{"compound": "columbite titania", "system": "(001) surface plane, 9.8 Å thick", "method": "DFT-LDA", "valence band maximum below the vacuum level [eV]": 7.28, "experiment": "TiO2 (P42/mnm): ionisation energy = 7.36 eV (single crystal, (001) face, photoelectron spectroscopy)"}
{"compound": "Co2HfSi2 (cobalt hafnium silicide)", "space_group": "I4/mmm", "system": "(100) surface plane, 5.5 Å thick", "method": "GGA-PBE", "vacuum work function [eV]": 4.54}
{"compound": "Pb2HfTiO6 (lead hafnium titanium oxide)", "space_group": "R3m", "method": "GGA-PBE", "remark": "doubtful", "average distance between Pb and its 3 nearest neighbours [angstrom]": 2.512}
{"compound": "beta-Si3N4", "space_group": "P63/m", "system": "(0001) surface, 5.9 Å film", "method": "revPBE", "remark": "doubtful: it includes the strain energy of another functional's geometry", "surface energy γ [J/m^2]": 2.41, "experiment": "Si3N4 (phase not stated): mean surface energy = 1.8 J/m² (clean powder)"}
{"compound": "Sr2MnO4", "space_group": "I4/mmm", "system": "(001) surface, 6.3 Å film", "method": "r²SCAN", "remark": "not the ground state; doubtful: it includes the strain energy of another functional's geometry", "surface energy γ [J/m^2]": 0.68}
{"compound": "ZnCdSnO4 (zinc cadmium tin oxide)", "space_group": "Pmc2_1", "method": "GGA-PBE", "theoretical band gap E_g [eV]": 0.79}
{"compound": "Cs2HgO2 (cesium mercury oxide)", "space_group": "I4/mmm", "system": "(110) surface plane, 9.6 Å thick", "method": "GGA-PBE", "conduction band minimum below the vacuum level [eV]": 1.50}
{"compound": "GePd2Pt2Si", "space_group": "Cm", "system": "Zn replacing Si (next to 4 Pd and 4 Pt), 1 in every 6 substituted", "method": "MACE-MPA-0 (machine-learned potential)", "remark": "doubtful", "substitutional energy [eV]": 0.92}
{"compound": "Mo2S3Se", "space_group": "P-6m2", "system": "Fe substituting for Mo (site 1 of 3), 1 in 12", "method": "GGA-PBEsol", "total magnetic moment per cell [Bohr magnetons]": 0.000, "largest local magnetic moment (spin contribution) [Bohr magnetons]": 0.000}
{"compound": "ordered MoS1.5Te0.5", "space_group": "P3m1", "system": "neutral interstitial Cu atom, supercell size: 24 atoms, reference: pure elements", "method": "PBE+D3(BJ)", "ΔE_f [eV]": 1.10}
{"compound": "As2Hf3S3", "space_group": "P-62m", "system": "P replacing As, 1 in every 6 substituted", "method": "PET-OMat-S (machine-learned potential)", "substitutional energy [eV]": -0.12}
{"compound": "aluminum orthophosphate", "space_group": "I-4", "system": "(100) surface plane, 10.1 Å thick", "method": "GGA-PBEsol", "valence band maximum below the vacuum level [eV]": 8.42}